* Ba2CoCu2O2S2 (I4/mmm), neutral Co-site vacancy (V_Co), pure-element reservoirs, 36-atom supercell: PBEsol formation energy -0.35 eV
* Al2BaGe2 (I4/mmm): EV93 calculated electronic band gap 0.00 eV
* Ba5Cr5O14 (P-3m1), Mo substituting for Cr (site 3 of 3), 1 in 5: r2SCAN (remark: not the ground state; doubtful: the run may have ended in a false, metastable or unconverged electronic or spin state) net μ_spin per cell 12 μB
* FeIrTi2 (P4/mmm), neutral Fe-site vacancy (V_Fe), 32-atom supercell: PBEsol mean outward relaxation of the nearest neighbours around the defect -0.046 Å, maximum host-atom displacement Δr_max 0.046 Å
* Cu2I4Zn (I-42m): r2SCAN+D3(BJ)-ATM calculated minimum vertical band gap 2.173 eV [observed: Cu2I4Zn (I-42m): band gap 3.1 eV (film, optical absorption)]
* Al4MgY(100) slab (Immm), 8.9 Å thick film: PBEsol calculated electronic band gap 0.00 eV
* ordered ZnS0.4Se0.2Te0.4 (Cm), Cl at the S position (Cl_S) (site 1 of 2), substitution level 1/6: PET-MAD-S 1.6+D3(BJ) (machine-learned potential) energy of substitution 0.70 eV
* Br6Cs2Mn(111) slab (Fm-3m), 12.2 Å thick film: TASK highest spin magnetic moment among all atomic sites 3.621 μB
* Cs2F6Pb(10-10) slab (P-3m1), 11.1 Å thick film: HSE06 calculated minimum vertical band gap 5.987 eV
* MnOF2 (P21/c), (010) surface, 9.8 Å film: SevenNet-0 (machine-learned potential) surface energy σ 0.37 J m⁻²
* HfTa3C2 (P-3m1): LDA mean density of states in a window of roughly ±0.4 eV centred on EF 0.554 states/eV per atom
* BCr2 (I4/mcm), Ga at the B position (Ga_B), substitution level 1/8: LDA (remark: doubtful: it includes the strain energy of another functional's geometry) energy of substitution 3.62 eV
* ZrNbSb (Fmmm): LDA mean density of states in a window of roughly ±0.4 eV centred on EF 0.573 states/eV per atom
* Cd7Se5Te2 (R3m), Li at the Cd position (Li_Cd) (site 7 of 7), substitution level 1/21: r2SCAN energy of substitution -0.10 eV
* ordered Ga0.5Al0.5P0.5As0.5(11-20) slab (P3m1), 7.8 Å thick film: PBEsol E_vac − E_CBM 4.02 eV
* CsCl-type LiPb, neutral Pb-on-Li antisite (Pb_Li), Pb-rich environment, 32 atoms per supercell: r2SCAN formation energy 0.66 eV
* MnPd10(001) slab (C2/m), 11.8 Å thick film: r2SCAN+rVV10 mean density of states in a window of roughly ±0.2 eV centred on EF 1.109 states/eV per atom, spin polarisation near the Fermi level -38.43 %, highest spin magnetic moment among all atomic sites 4.220 μB
* post-perovskite F3NaZn (Cmcm): r2SCAN lattice constant a 3.037 Å, cell parameter along the b axis 10.00 Å, lattice parameter c 7.413 Å
* C3N3Ti4V2 (P3m1): TM mean density of states in a window of roughly ±0.4 eV centred on EF 0.435 states/eV per atom
* Cs2F4O2W(010) slab (C2/m), 6.1 Å thick film: HSE06 E_vac − E_CBM 1.99 eV
* Br4HK5 (I4/mmm): BEEF-vdW (remark: doubtful: it includes the strain energy of another functional's geometry) enthalpy of formation -1.59 eV/atom
* ordered Hf0.5Zr0.5SnS4 (C2/m), neutral S-site vacancy (V_S) (next to 2 Sn and 1 Zr), 24-atom supercell: r2SCAN mean outward relaxation of the nearest neighbours around the defect 0.183 Å, maximum host-atom displacement Δr_max 0.457 Å
* SrCo2P4 (I4/mmm): PBEsol atomic volume 16.2 Å³/atom
* BiBr5CdClRb (P1): HSE06 RbCdBiBr6–RbCdBiCl6 mixing energy (P312 endmembers as reference) 0.018 meV/atom